B1 scandium nitride | vdW-DF2 | Poisson's ratio (Voigt–Reuss–Hill average) 0.185 | longitudinal sound speed in the polycrystalline material 9.482 km s⁻¹ | transverse elastic wave velocity in the polycrystal 5.896 km s⁻¹ | θD from the mean sound velocity 843.0 K [expt.: Debye temperature = 721 K]
Si2C3 (space group R3m) | PET-MAD-S 1.6 (machine-learned potential) | atomic volume 9.6 Å^3/atom
CrTa2VO8 (space group Cmmm) | PBE+U | atomic volume 11.4 Å^3/atom
In2GaP3 (space group Cc) | SevenNet-0 (machine-learned potential) | atomic volume 24.3 Å^3/atom
SnS2 (tin disulfide), 2D sheet, biaxially strained in plane by +4.5% | r2SCAN | calculated band gap 1.91 eV
NbW (space group R-3m) | PET-OMAD-S (machine-learned potential) | atomic volume 16.5 Å^3/atom
PtCoSi2 (space group P4/mmm) | PBEsol | bulk modulus 221 GPa
VCo6Ge3Si3 (space group P6mm) | PET-OMat-S (machine-learned potential) | frequency of the lowest Γ-point optical mode (negative values denote imaginary frequencies) -96.73 cm^-1
Fe2Au3Ni3 (space group P-4m2) | PBE | E_f 0.07 eV atom⁻¹
MgAl2O4 (magnesium aluminate) (space group R3m), -1.5% biaxial strain parallel to (0001) | PBE | frequency of the lowest Γ-point optical mode (negative values denote imaginary frequencies) 224.6 cm^-1 | one-third of the trace of the high-frequency dielectric tensor 3.112 | orientationally averaged refractive index in the long-wavelength limit 1.764 | birefringence Δn (ne − no) 0.006 [expt.: unstrained MgAl2O4 (Fd-3m): electronic permittivity = 2.77 (300 K, infrared reflectance); unstrained MgAl2O4 (cubic spinel, Fd-3m): refractive index = 1.72 (ceramic)]
LaFeLu2O6 (space group Amm2) | PBE | calculated density 7.890 g/cm³ | mean nearest-neighbour (NN) spacing 2.140 angstrom | unit cell dimension a 3.671 angstrom | lattice parameter b 8.913 angstrom | c 8.243 angstrom | mean distance between the iron site and the 7 closest atoms 2.440 angstrom
ScAlO3 (space group R3c), at 7.5 GPa | PBE0 | calculated smallest direct gap 7.729 eV
rock salt cesium chloride (space group Fm-3m) | GW (G0W0 from PBE) | calculated smallest direct gap 7.606 eV [expt.: CsCl (Pm-3m): band gap = 8.0 eV]
NaMgAs (space group P4/nmm), -0.75% biaxial strain parallel to (001) | r2SCAN+rVV10 | atomic volume 22.3 Å^3/atom [expt.: unstrained NaMgAs (P4/nmm): volume = 23.18 Å³/atom (diffraction)]
6H-zinc sulfide, -1.5% uniaxial deformation along [0001] | PBE | average transverse strain 0.354 %
HfZr2Se6 (space group I4/mmm) | MACE-MPA-0 (machine-learned potential) | frequency of the lowest Γ-point optical mode (negative values denote imaginary frequencies) 31.02 cm^-1